[HISS] MoCu3 [Pmmn]: calculated band-gap energy = 0.00 eV
[vdW-DF2] Mo2SeTe3 [Pm], -3% uniaxial strain along [100]: DOS within ~0.2 eV of EF = 0.223 states/eV per atom, elastic strain energy = 7.966 meV atom⁻¹, uniaxial stress σ (positive in tension) = -2.955 GPa
[EAM (force field)] AlAuPt2 [P4/mmm]: arithmetic mean of the Voigt and Reuss shear moduli = 45.18 GPa, Young's modulus (Voigt–Reuss–Hill average) = 126.3 GPa, elastic modulus C11 = 256.0 GPa, elastic modulus C12 = 186.6 GPa, elastic modulus C13 = 185.8 GPa, elastic modulus C33 = 235.0 GPa
[PET-OMAD-S+D3(BJ) (machine-learned potential)] AlO4W [C2/m], (001)-plane biaxial strain: +1%: lowest zone-center optical phonon frequency (negative if imaginary) = 163.9 cm^-1
[HSE06] L10 NiPt: ΔEf = -0.35 eV/atom [observed: Pt0.5Ni0.5 (alloy, Fm-3m): formation enthalpy = -9.264 kJ/mol (298 K, solid solution, from solid Pt and Ni)]
[SCAN] Al2IrV [P4/mmm]: DOS within ~0.2 eV of EF = 0.677 states/eV per atom, mean Fermi speed = 4.004 10⁵ m/s
[HSE06] HfZr2Pd [P4/mmm]: volume = 20.6 Å³ per atom
[r2SCAN] Hf2TaN2 [R3m]: mass per unit volume = 14.16 g/cm³, average nearest-neighbor distance ⟨dNN⟩ = 2.240 angstrom, lattice parameter a = 3.100 angstrom, c-axis length = 23.93 angstrom, average Ta-site bond length (6 nearest neighbors) = 2.217 angstrom
[MACE-MPA-0 (machine-learned potential)] Mo4SnPN2 [P-6m2] (remark: doubtful: it relaxed to a cell whose proportions differ from the given one's by over 8%): lowest zone-center optical phonon frequency (negative if imaginary) = 59.70 cm^-1
[LDA] O4SiTi [Cmmm] (remark: doubtful): low-frequency dielectric constant = 64.3 [observed: Ti0.5Si0.5O2 (alloy): static permittivity = 23 (sol-gel film calcined at 600 C, 0.5 kHz to 13 MHz, approximate)]
[HSE06] BaKP [F-43m]: bulk elastic modulus = 27 GPa
[PBEsol] BaYTe2 [P4/mmm]: ρ × λ (directional average) = 22.86 10⁻¹⁶ Ω m², in-plane ρλ product = 22.40 10⁻¹⁶ Ω m², bulk resistivity × MFP, c direction = 23.82 10⁻¹⁶ Ω m², isotropic Poisson ratio (VRH) = 0.284, aggregate compressional wave velocity VP = 3.664 km/s, shear sound speed (polycrystalline) = 2.013 km/s
[HSEsol] Co2Ni3RhZn6 [Immm]: DOS within ~0.4 eV of EF = 0.332 states/eV per atom
[PBEsol] Rh7Ti [Fm-3m], (001) biaxial strain, ε∥ = +3%, ε⊥ = 0 (remark: without LO-TO splitting): highest phonon wavenumber at q = 0 (without LO–TO splitting) = 229 cm^-1
[PET-OMat-S (machine-learned potential)] IrRh3 [Pm-3m], +3% uniaxial deformation along [001]: volume = 14.3 Å³ per atom
[PBEsol] Hg7S2Se3Te2 [R3m], in the Cd7S2Se3Te2 lattice: lowest zone-center optical phonon frequency (negative if imaginary) = 11.62 cm^-1
[HSE06] P2TaV [Pmc21]: volume = 14.5 Å³ per atom
[PBEsol] Mg2Pt6B [Fm-3m]: isotropic Poisson ratio (VRH) = 0.361, aggregate compressional wave velocity VP = 4.331 km/s, shear sound speed (polycrystalline) = 2.018 km/s, Debye temperature derived from elastic moduli = 277.6 K
[PET-OMAD-S (machine-learned potential)] MoTa4 [C2/m]: arithmetic mean of the Voigt and Reuss shear moduli = 40.72 GPa, Young's modulus (Voigt–Reuss–Hill average) = 114.0 GPa, isotropic Poisson ratio (VRH) = 0.400, aggregate compressional wave velocity VP = 3.914 km/s, shear sound speed (polycrystalline) = 1.601 km/s, Debye temperature derived from elastic moduli = 209.3 K
[HSE06] Si5C [P-6m2], -2% uniaxial strain along [1-100]: volume = 16.4 Å³ per atom
[HSE06] HfPtS8V2 [C2/m], in the HfSn2PtS8 lattice: net magnetization = 0.17 μ_B/atom
[PBEsol] Ga6P2As3Sb [P-4m2], +3% biaxial strain in the (001) plane (remark: without LO-TO splitting): highest phonon wavenumber at q = 0 (without LO–TO splitting) = 333 cm^-1
[vdW-DF3-opt2] Ga2Se2Te [Immm]: volume = 24.2 Å³ per atom [observed: Ga2Se2Te (I41md): volume = 28.26 Å³/atom (diffraction)]
[r2SCAN] NbPt2Zn3 [P4/mmm], in the NbNi2Zn3 lattice: bulk resistivity × MFP, c direction = 17.82 10⁻¹⁶ Ω m²
[LDA] wurtzite GaAs [P63mc]: volume = 22.0 Å³ per atom [observed: GaAs (F-43m): volume = 22.59 Å³/atom (diffraction)]
[LDA] AgAlMg2Se4 [I-42m]: volume = 24.3 Å³ per atom
[MEAM (force field)] Fe3Mn [Pm-3m]: volume = 11.9 Å³ per atom
[r2SCAN] baddeleyite-type NNbO [P21/c], (010) biaxial strain, ε∥ = +1.5%, ε⊥ = 0: average nearest-neighbor distance ⟨dNN⟩ = 2.012 angstrom, shortest N–X distance (X in the first shell) = 2.054 angstrom, first-shell N bond distance (max.) = 2.261 angstrom
[SevenNet-l3i5 (machine-learned potential)] AcCsF4 [P4/mmm] (remark: without LO-TO splitting): highest phonon wavenumber at q = 0 (without LO–TO splitting) = 325 cm^-1
[HSE06] HfO4Sn [C2/c], (100)-plane biaxial strain: +0.75%: calculated band-gap energy = 4.81 eV
[r2SCAN] Cu4Si [I4/m], +2.25% uniaxial strain along [001]: lattice parameter a = 5.574 angstrom, c-axis length = 3.750 angstrom, mass per unit volume = 8.047 g/cm³, average nearest-neighbor distance ⟨dNN⟩ = 2.443 angstrom, shortest Cu–X distance (X in the first shell) = 2.443 angstrom, first-shell Cu bond distance (max.) = 2.591 angstrom [observed: unstrained Cu4Si (phase not stated): density = 7.53 g/cm³]
[r²SCAN+rVV10] IrAg2Cu3 [P2/m]: ΔEf = 0.19 eV/atom